First-principles data

Within PET-MAD-S 1.6 (machine-learned potential), K₂RbAu₃Sb₂ [R3m] is found to have a shear modulus (Hill average) of 7.86 GPa, a Young's modulus (Hill average) of 21.16 GPa, a highest zone-centre vibration of the computed cell of 185.8 cm⁻¹, an energy of mixing from Rb3Au3Sb2 and K3Au3Sb2 in the R-3m structure of 10.77 meV/atom, a Poisson's ratio (Hill average) of 0.345 and a longitudinal speed of sound in a polycrystal of 2.257 km/s.
The Sc_Mo defect in MoTaTe₄ [P-6m2] (1 in every 4 substituted) was studied in rev-vdW-DF2 (remark: doubtful: the cells may differ in a second way, such as a distortion that only some of them made, so their differences needn't come from the stated change), where its density of states within about 0.4 eV of the Fermi level equals 0.721 states/eV per atom.
A sheet of In4TeSSe2 [Cm] (2 layers) was studied in PBE+D3(BJ), where its cleavage energy equals 0.31 J/m2.
Within HSE06@PBE, the (010) surface of ZnGeN2 [P21/c] (12.7 Å film) is found to have an electron affinity of 3.91 eV.
spinel MgRh₂O₄ [Fd-3m] was studied in MACE-MPA-0 (machine-learned potential), where its volume equals 11.6 Å³/atom. Measurements on it find a volume of 11.08 Å³/atom (diffraction).
Pb substituting for Sb in Hf3Sb [P63/mmc] (1 in 6) was studied in DFT (LDA) (remark: doubtful: it includes the strain energy of another functional's geometry), where its substitution energy equals 0.87 eV.
A sheet of TiOBr [Pmmn] (1 layer) was studied in r²SCAN+D3(BJ), where its work function equals 4.82 eV.
the CoCu₄(100) surface [C2/m] (3.7 Å thick) was studied in DFT-PBEsol, where its surface energy equals 2.02 J/m2.